{"formula": "VFeP2S6", "sg": "C2", "case": "at 1 GPa", "xc": "HSE06", "remark": "doubtful: the step to a band edge, which was taken from another method's bands, may not hold here", "calculated E_g [eV]": 2.23}
{"formula": "CdCu3O8SiSn", "sg": "R3m", "case": "(0001)-plane biaxial strain: -3%", "xc": "HSE06", "calculated E_g [eV]": 2.93}
{"formula": "CsCaBr2I", "sg": "Pmma", "xc": "HSE06@PBE", "calculated E_g [eV]": 4.74}
{"formula": "AlMo4W3", "sg": "P2", "case": "[010]–[100] shear strain: +3.6%", "xc": "r2SCAN+rVV10", "calculated E_g [eV]": 0.00}
{"formula": "Hf2O8SiSn", "sg": "Cmm2", "xc": "PBEsol", "calculated E_g [eV]": 2.89}
{"formula": "zincblende gallium phosphide", "xc": "HSE06@PBE", "calculated E_g [eV]": 2.31, "measured": "band gap = 2.26 eV (300 K)"}
{"formula": "HfZn3", "sg": "I4/mmm", "xc": "WC", "calculated E_g [eV]": 0.00}
{"formula": "MoTe4W", "sg": "P-3m1", "xc": "optB88-vdW", "calculated E_g [eV]": 0.74}
{"formula": "InYAl2N4", "sg": "Cm", "xc": "PBEsol", "calculated E_g [eV]": 1.47}
{"formula": "Al2MgS2Se2", "sg": "R-3m", "case": "-2.4% biaxial (0001) strain at constant perpendicular cell length", "xc": "SCAN", "calculated E_g [eV]": 2.71}
{"formula": "Co2IN", "sg": "P-4m2", "xc": "PBE", "calculated E_g [eV]": 0.00}
{"formula": "GeGaSbTe4", "case": "sheet", "xc": "r2SCAN", "calculated E_g [eV]": 0.00}
{"formula": "MgO2Zn", "sg": "P3m1", "case": "-2.4% strain applied along the [11-20] axis", "xc": "revPBE", "calculated E_g [eV]": 1.76, "measured": "Mg0.5Zn0.5O (alloy): band gap = 4.5 eV (film)"}
{"formula": "AgBr6Cs2Ga", "sg": "Fm-3m", "case": "in the Cs2AgInBr6 lattice", "xc": "LDA", "calculated E_g [eV]": 0.00}
{"formula": "anatase-type ZrO2", "sg": "I41/amd", "xc": "HSE06@PBE", "calculated E_g [eV]": 5.85, "measured": "ZrO2 (phase not stated): band gap = 5.8 eV (gate oxide)"}
{"formula": "Ga3InSSe3", "sg": "P3m1", "case": "+1.6% biaxial (0001) strain at constant perpendicular cell length", "xc": "LDA", "calculated E_g [eV]": 0.39}